{"compound": "CdSn2Se2Te", "space_group": "P3m1", "system": "-3% biaxial strain in the (0001) plane", "method": "PET-MAD-S 1.6 (machine-learned potential)", "average volume per atom [A^3/atom]": 27.1}
{"compound": "beryllium gold bromide BeAu₂Br₄", "space_group": "I4̄2m", "method": "rSCAN", "average volume per atom [A^3/atom]": 28.5}
{"compound": "Y2O3", "space_group": "C2/m", "method": "PET-OMat-S (machine-learned potential)", "average volume per atom [A^3/atom]": 13.7, "experiment": "Y2O3 (Ia-3): volume 15.07 Å³/atom (298 K, diffraction)"}
{"compound": "BGaP₂", "space_group": "P4̄m2", "system": "uniaxial strain ε = +1% along [001]", "method": "DFT-r2SCAN", "average volume per atom [A^3/atom]": 15.7}